When TiSrSi2O7 (space group Cmcm, #63) (-0.75% uniaxial strain along [001]) is calculated with HSE06, the calculated electronic band gap is 5.82 eV. When ordered Ta0.25Nb0.75Mo (space group Pmmm, #47) is calculated with rSCAN (remark: doubtful: it includes the strain energy of another functional's geometry), the ΔEf is -0.14 eV/atom. We ran PBEsol on Al3B2P5 (space group Imm2, #44) (remark: without LO-TO splitting) and found that its maximum zone-center phonon frequency (no LO-TO splitting) is 680 cm-1. When AuCd-type IrMo (+2% biaxial strain in the (001) plane) is calculated with HSE06, the density of electronic states g(E) within roughly 0.2 eV on either side of the Fermi level is 0.521 states/eV per atom, the Fermi velocity averaged over the Fermi surface is 6.684 10⁵ m/s, the strain-induced change in total energy is 25.55 meV atom⁻¹ and the average of the two in-plane principal stresses (tension taken as positive) is 13.71 GPa. When Zn3Co6Si2Ge (space group Cmmm, #65) (+2% biaxial strain in the (001) plane) is calculated with SevenNet-0 (machine-learned potential), the lowest zone-center optical phonon frequency (negative if imaginary) is 63.95 cm-1. When Ir5PdMo2 (space group Amm2, #38) is calculated with HSE06, the cell volume per atom is 14.2 Å³ per atom. When Al2GaInP4 (space group Cm, #8) (-3% biaxial strain in the (001) plane) is calculated with MACE-MPA-0+D3(BJ) (machine-learned potential), the strain-induced change in total energy is 16.44 meV atom⁻¹ and the average of the two in-plane principal stresses (tension taken as positive) is -4.071 GPa. When SnLi2BeS4 (space group I-4, #82) is calculated with PBEsol, the conduction-band effective mass is 0.43 m0. We ran LDA (VWN) on TaNb2Au6 (space group R-3m) (at 4 GPa) and found that its density of electronic states g(E) within roughly 0.2 eV on either side of the Fermi level is 0.294 states/eV per atom. We ran HSE06 on NiAuIn (space group Imma) and found that its lowest zone-center optical phonon frequency (negative if imaginary) is 29.43 cm-1. We ran r2SCAN+D3(BJ) on AuCa2As (space group R3m, #160) (remark: doubtful: it includes the strain energy of another functional's geometry) and found that its ΔEf is -1.00 eV/atom. We ran HSE12s on Ag (space group Fm-3m, #225) (+1% uniaxial strain along [110]) and found that its density of electronic states g(E) within roughly 0.2 eV on either side of the Fermi level is 0.235 states/eV per atom and its Fermi velocity averaged over the Fermi surface is 16.17 10⁵ m/s. We ran r2SCAN on HfGe2 (space group Cmcm, #63) (+2% uniaxial strain along [001], other dimensions held) and found that its average nearest-neighbor distance ⟨dNN⟩ is 2.696 Å, its shortest bond length from Ge to its first coordination sphere is 2.613 Å and its largest Ge–ligand distance in the first coordination shell is 2.886 Å. When CdYLa2 (space group P4/mmm, #123) is calculated with SCAN+rVV10, the cell volume per atom is 30.6 Å³ per atom. We ran r2SCAN+D4 on AlIn2As2N (space group Imm2, #44) and found that its density of electronic states g(E) within roughly 0.2 eV on either side of the Fermi level is 0.051 states/eV per atom. When SnI2 (space group R-3m, #166) is calculated with LDA, the ΔEf is -0.84 eV/atom. In the lab, SnI2 (C2/m) shows a formation enthalpy of -34.3 kcal/mol (298 K). When CuCsSe (space group Cmcm, #63) (-2.4% uniaxial strain along [100]) is calculated with r2SCAN, the largest Se–ligand distance in the first coordination shell is 2.268 Å and the average lateral strain is 0.631 %. We ran BEEF-vdW on Mo2CaO4 (space group I41/amd, #141) and found that its calculated electronic band gap is 0.42 eV. When NiAg2 (space group I4/mmm) is calculated with PET-OMat-S (machine-learned potential), the lowest zone-center optical phonon frequency (negative if imaginary) is 102.8 cm-1. We ran MS-B86bl on Ba2OTe (space group P4/nmm, #129) and found that its cell volume per atom is 33.1 Å³ per atom. In the lab, it shows a volume of 31.49 Å³/atom (200 K, diffraction). We ran PBEsol on Na2InGaS4 (space group I-4) and found that its bulk modulus B0 is 32 GPa. When SnPb5Te6 (space group P-31m) is calculated with PET-OMat-S (machine-learned potential) (remark: without LO-TO splitting), the maximum zone-center phonon frequency (no LO-TO splitting) is 106 cm-1. When Mg2CdS3 (space group Cc, #9) is calculated with r2SCAN, the relative permittivity εr (electronic contribution, averaged over directions) is 4.245 and the mean long-wavelength refractive index is 2.060. We ran PBEsol on ZnMg4S3Se2 (space group Cm, #8) and found that its frequency of the highest optical mode at Γ in the computed cell is 355.6 cm-1 and its mixing energy relative to Zn5S3Se2 and Mg5S3Se2 in the Cm structure is 11.33 meV atom⁻¹. When InZnPdBa (space group R3m, #160) is calculated with LDA (remark: without LO-TO splitting), the maximum zone-center phonon frequency (no LO-TO splitting) is 194 cm-1. We ran rev-vdW-DF2 on Sn4Ag4Ca3Ba (space group C2, #5) (remark: doubtful: it includes the strain energy of another functional's geometry) and found that its ΔEf is -0.47 eV/atom. We ran r2SCAN on Ta3W5 (space group P4/mmm) and found that its ρab (phonon-limited, 300 K) is 4.393 μΩ-cm, its phonon-limited resistivity along the c axis at 300 K is 7.123 μΩ-cm, its electron-phonon interaction constant lambda is 0.199 and its electron MFP at 300 K is 20.83 nm. We ran PBEsol on Mg2Cd2SeS3 (space group P1) and found that its polycrystalline P-wave velocity is 4.215 km/s, its polycrystalline transverse sound velocity is 2.036 km/s and its Debye temperature from elastic wave velocities is 238.1 K. We ran r2SCAN on RhNbTaTi (space group F-43m, #216) (on the lattice of TiTaMoRh) (remark: doubtful) and found that its Fermi velocity averaged over the Fermi surface is 3.141 10⁵ m/s. We ran SevenNet-l3i5 (machine-learned potential) on PtMnO4 (space group I41md, #109) (remark: not the ground state) and found that its cell volume per atom is 10.7 Å³ per atom. We ran PET-MAD-S 1.6 (machine-learned potential) on Zn3La2Sc (space group P4/mmm, #123) and found that its ΔEf is -0.33 eV/atom. We ran r2SCAN on Sn3SrS4 (space group R-3m, #166) and found that its cell volume per atom is 25.6 Å³ per atom.